DFT results

In4Sb3P [P-43m]
functional: LDA
bulk modulus: 51 GPa

L12 LaSn3 [Pm-3m, cubic]
functional: PBE
bulk modulus: 51 GPa
experiment: bulk modulus 51.5 GPa (295 K, from elastic constants of the neutron phonon dispersion)

half-Heusler ZrNiGe
functional: PBE
bulk modulus: 138 GPa

Ba2CaTi3O9 [Cmm2, orthorhombic]
functional: rigid-ion Morse (force field)
remark: doubtful
bulk modulus: 166 GPa